{"compound": "chalcopyrite CdGeP2", "space_group": "I-42d", "method": "HSEsol", "E_f [eV per atom]": -0.15, "experiment": "formation enthalpy = -97.2 kJ/mol, or -0.252 eV/atom"}
{"compound": "CaAgZn", "space_group": "Pnma", "method": "time-dependent r2SCAN", "main EELS peak energy (TDDFT) [eV]": 11.8}
{"compound": "BaNiTeO6", "space_group": "P312", "method": "r2SCAN+U", "shear modulus μ [GPa]": 48, "elastic modulus [GPa]": 124}
{"compound": "Mg2CdZnSe4", "space_group": "I-42m", "system": "(103) surface plane", "method": "r2SCAN", "E_surf [J/m2]": 0.59}
{"compound": "Sr4GaSi3", "space_group": "Pmm2", "method": "G₀W₀@r2SCAN", "G0W0 quasiparticle lifetime of electrons 2 eV above the Fermi level [fs]": 4.2, "electron IMFP at 2 eV (G0W0) [nm]": 1.8, "electron IMFP at 5 eV (G0W0) [nm]": 0.7, "quasihole lifetime at 2 eV from one-shot GW [fs]": 3.2, "inelastic scattering length of holes at 2 eV in the G0W0 approximation [nm]": 1.0}
{"compound": "Cs4P2Se9", "space_group": "C2/c", "system": "(10-2) surface", "method": "r2SCAN+rVV10", "E_surf [J/m2]": 0.27}
{"compound": "Ti5Sn3O", "space_group": "P63/mcm", "method": "r2SCAN", "E_f [eV per atom]": -0.92}
{"compound": "BaNiO3", "space_group": "Pm-3m", "method": "r2SCAN", "compression modulus [GPa]": 139}
{"compound": "NiAuF6", "space_group": "P-1", "method": "r2SCAN", "V/N [A^3/atom]": 12.4}
{"compound": "BaCu2SnS4", "space_group": "P3121", "method": "DD-RSH-CAM with spin-orbit coupling", "calculated band gap [eV]": 2.23, "experiment": "band gap = 1.88 eV (UV-vis diffuse reflectance)"}
{"compound": "Ca4Al2Si2O11", "space_group": "Cc", "method": "r2SCAN", "V/N [A^3/atom]": 10.8}
{"compound": "MgHgZn2S4", "space_group": "I-4", "method": "r2SCANh", "V/N [A^3/atom]": 21.7}
{"compound": "V5Cr", "space_group": "Cmmm", "method": "r2SCAN, for the best-conducting or the mean polarisation", "remark": "above a zero of ε1 at 1.64 eV that is too damped to count", "lowest plasmon energy for the most conductive or the average polarisation [eV]": 10.51}
{"compound": "Sr2IrGa", "space_group": "R3m", "method": "r2SCAN, from the Fermi surface", "mean intraband plasma frequency [eV]": 3.34}
{"compound": "AgMgGaSe3", "space_group": "I-42d", "method": "r2SCAN", "r2SCAN electronic dielectric constant": 6.17}
{"compound": "AgAl8", "space_group": "I4/mmm", "method": "r2SCAN", "clean-limit London penetration depth (r2SCAN, with any spin-orbit correction) [nm]": 26, "r2SCAN superconducting coherence length in the clean limit, including any spin-orbit correction [nm]": 3701, "r2SCAN λ⟨ω²⟩ with spin-orbit correction where applied [meV²]": 307, "logarithmic average phonon frequency ω_log [meV]": 23.3}
{"compound": "Fe2SiSe4", "space_group": "Pnma", "method": "r2SCAN", "V/N [A^3/atom]": 21.3}
{"compound": "AgHg2GaSe4", "space_group": "I-42m", "system": "(101) surface plane", "method": "r2SCAN", "remark": "perhaps lowered by a distortion", "E_surf [J/m2]": 0.23}
{"compound": "KCuZnTe2", "space_group": "I-4m2", "method": "r2SCAN+rVV10 with independent particles and HSE06's gap, at long wavelengths", "static birefringence Δn (IPA)": 0.015, "zero-frequency IPA refractive index n(0)": 2.60}
{"compound": "CaSnSiO5", "space_group": "C2/c", "method": "Boltzmann equation in the hybrid HSE06", "average frequency-normalised phonon broadening at 300 K at the HSE06 level [%]": 10.5}
{"compound": "Zr4SiC2", "space_group": "Cmcm", "method": "r2SCAN", "V/N [A^3/atom]": 16.2}
{"compound": "V3MoO6", "space_group": "R3", "method": "r2SCAN+U+rVV10", "ρ_calc [g/cm^3]": 5.44, "decomposition energy (negative if stable) [meV atom⁻¹]": 14}
{"compound": "ZrPd2", "space_group": "I4/mmm", "method": "r2SCAN", "fraction of the positive contribution to thermal expansion canceled by modes with negative Grüneisen parameters at 300 K (r2SCAN) [%]": 0.00, "mean linear thermal expansion coefficient at 300 K within the full quasi-harmonic approximation (r2SCAN) [10⁻⁶/K]": 11.5}
{"compound": "LiTbS2", "space_group": "R-3m", "method": "r2SCAN", "ρ_calc [g/cm^3]": 4.63, "decomposition energy (negative if stable) [meV atom⁻¹]": -45}